DFT results

We ran PET-OMat-S (machine-learned potential) on wurtzite Si0.5Ge0.5 and found that its shear modulus (VRH average) is 51.93 GPa, its Young's modulus (Voigt–Reuss–Hill average) is 125.4 GPa, its relative energy vs. the P3m1 polymorph is 7.98 meV atom⁻¹, its isotropic Poisson ratio (VRH) is 0.208, its empirical Vickers hardness estimate is 7.842 GPa and its polycrystalline longitudinal sound velocity is 6.078 km s⁻¹. When zirconium dialuminide (ZrAl2) (Fd-3m, #227) is calculated with PBEsol, the shear modulus (VRH average) is 98.07 GPa, the Young's modulus (Voigt–Reuss–Hill average) is 231.2 GPa, the elastic stiffness constant C11 is 256.9 GPa, the elastic stiffness constant C12 is 51.47 GPa, the elastic stiffness constant C44 is 95.10 GPa and the isotropic Poisson ratio (VRH) is 0.179. When CaSi2 (P4332) (on the lattice of SrSi2) is calculated with PBE, the shear modulus (VRH average) is 16.12 GPa, the Young's modulus (Voigt–Reuss–Hill average) is 43.04 GPa, the elastic stiffness constant C11 is 52.91 GPa, the elastic stiffness constant C12 is 38.68 GPa, the elastic stiffness constant C44 is 27.61 GPa and the isotropic Poisson ratio (VRH) is 0.335. When potassium fluoride (KF) (Fm-3m, #225) is calculated with SevenNet-0 (machine-learned potential), the shear modulus (VRH average) is 13.24 GPa, the Young's modulus (Voigt–Reuss–Hill average) is 33.82 GPa, the elastic stiffness constant C11 is 48.81 GPa, the elastic stiffness constant C12 is 13.59 GPa, the elastic stiffness constant C44 is 10.92 GPa and the isotropic Poisson ratio (VRH) is 0.277. In the lab, KF (Fm-3m) shows a shear modulus of 16.7 GPa (isotropic average of measured elastic constants), a Young's modulus of 41 GPa, a C11 of 65.6 GPa (NaCl type, single crystal, 298 K), a C12 of 14.6 GPa (NaCl type, single crystal, 298 K), a C44 of 12.32 GPa (single crystal, 300 K) and a Poisson's ratio of 0.275 (rock salt, 295 K, Hill average of single-crystal constants, ultrasonic pulse). We ran PET-OMat-S (machine-learned potential) on Al2 Nb1 Ru4 Ti1 (Pmm2, #25) and found that its shear modulus (VRH average) is 63.63 GPa and its Young's modulus (Voigt–Reuss–Hill average) is 171.1 GPa. When manganese(II) chromite (MnCr2O4) (I41md, #109) is calculated with PET-OMat-S (machine-learned potential) (remark: doubtful), the shear modulus (VRH average) is 67.40 GPa, the Young's modulus (Voigt–Reuss–Hill average) is 177.7 GPa, the isotropic Poisson ratio (VRH) is 0.318, the polycrystalline longitudinal sound velocity is 7.373 km s⁻¹, the polycrystalline transverse sound velocity is 3.809 km s⁻¹ and the Debye temperature from elastic wave velocities is 564.4 K. When C2 Ta1 V1 (P4/mmm, #123) is calculated with SevenNet-0 (machine-learned potential), the shear modulus (VRH average) is 106.0 GPa, the Young's modulus (Voigt–Reuss–Hill average) is 287.0 GPa, the elastic stiffness constant C11 is 454.9 GPa, the elastic stiffness constant C12 is 308.2 GPa, the elastic stiffness constant C13 is 166.3 GPa and the elastic stiffness constant C33 is 783.6 GPa. When ordered In0.25Ga0.75P (P-4m2, #115) (with the lattice vectors of InGa3As4) is calculated with PBEsol, the shear modulus (VRH average) is 40.78 GPa, the Young's modulus (Voigt–Reuss–Hill average) is 93.73 GPa, the elastic stiffness constant C11 is 103.4 GPa, the elastic stiffness constant C12 is 5.51 GPa and the elastic stiffness constant C13 is 23.95 GPa. When trigonal elemental selenium is calculated with optB88-vdW (remark: doubtful: it relaxed to a cell whose proportions differ from the given one's by over 8%), the shear modulus (VRH average) is 13.77 GPa, the Young's modulus (Voigt–Reuss–Hill average) is 34.36 GPa, the elastic stiffness constant C11 is 27.73 GPa, the elastic stiffness constant C12 is 9.36 GPa and the elastic stiffness constant C13 is 21.67 GPa. Measurements on it find a shear modulus of 6.46 GPa (gray), a Young's modulus of 23.4 GPa (trigonal, isotropic value calculated from elastic data), a C11 of 19.8 GPa (single crystal), a C12 of 7.1 GPa (hexagonal, single crystal, 300 K) and a C13 of 26.2 GPa (hexagonal, single crystal, 300 K). We ran PET-MAD-S 1.6 (machine-learned potential) on Al1 As2 Ga2 P1 (I-4m2, #119) and found that its shear modulus (VRH average) is 42.57 GPa, its Young's modulus (Voigt–Reuss–Hill average) is 106.0 GPa, its elastic stiffness constant C11 is 134.9 GPa, its elastic stiffness constant C12 is 23.02 GPa, its elastic stiffness constant C13 is 50.12 GPa and its elastic stiffness constant C33 is 108.9 GPa. We ran PET-OMAD-S (machine-learned potential) on InGa4ScN6 (Cm) and found that its shear modulus (VRH average) is 72.31 GPa, its Young's modulus (Voigt–Reuss–Hill average) is 188.8 GPa, its isotropic Poisson ratio (VRH) is 0.305, its polycrystalline longitudinal sound velocity is 6.664 km s⁻¹, its polycrystalline transverse sound velocity is 3.528 km s⁻¹ and its Debye temperature from elastic wave velocities is 506.5 K. We ran PET-MAD-S 1.6 (machine-learned potential) on ordered Na0.8Li0.2H (I4/mmm, #139) and found that its shear modulus (VRH average) is 23.06 GPa, its Young's modulus (Voigt–Reuss–Hill average) is 51.18 GPa, its elastic stiffness constant C11 is 53.58 GPa, its elastic stiffness constant C12 is 3.72 GPa, its elastic stiffness constant C13 is 8.09 GPa and its elastic stiffness constant C33 is 49.70 GPa. We ran MACE-MPA-0 (machine-learned potential) on NbMoPt4Si6 (Pm) and found that its shear modulus (VRH average) is 85.01 GPa, its Young's modulus (Voigt–Reuss–Hill average) is 221.1 GPa, its isotropic Poisson ratio (VRH) is 0.300, its polycrystalline longitudinal sound velocity is 5.329 km s⁻¹, its polycrystalline transverse sound velocity is 2.848 km s⁻¹ and its Debye temperature from elastic wave velocities is 383.8 K. When ordered HgSe0.75Te0.25 (P3m1, #156) (with the lattice vectors of Cd4Se3Te) is calculated with SevenNet-l3i5 (machine-learned potential), the shear modulus (VRH average) is 9.05 GPa, the Young's modulus (Voigt–Reuss–Hill average) is 25.43 GPa, the elastic stiffness constant C11 is 56.76 GPa, the elastic stiffness constant C12 is 41.86 GPa, the elastic stiffness constant C13 is 33.57 GPa and the elastic stiffness constant C33 is 66.37 GPa. We ran SevenNet-0 (machine-learned potential) on PtZnSb2 (P-3m1) and found that its shear modulus (VRH average) is 12.21 GPa, its Young's modulus (Voigt–Reuss–Hill average) is 34.54 GPa, its elastic stiffness constant C11 is 79.49 GPa, its elastic stiffness constant C12 is 64.03 GPa, its elastic stiffness constant C13 is 47.46 GPa and its elastic stiffness constant C33 is 130.6 GPa. We ran PET-OMat-S (machine-learned potential) on Cd1 Ni1 O2 (R-3m, #166) and found that its shear modulus (VRH average) is 64.41 GPa, its Young's modulus (Voigt–Reuss–Hill average) is 169.9 GPa, its elastic stiffness constant C11 is 248.1 GPa, its elastic stiffness constant C12 is 114.3 GPa, its elastic stiffness constant C13 is 107.1 GPa and its elastic stiffness constant C33 is 255.9 GPa.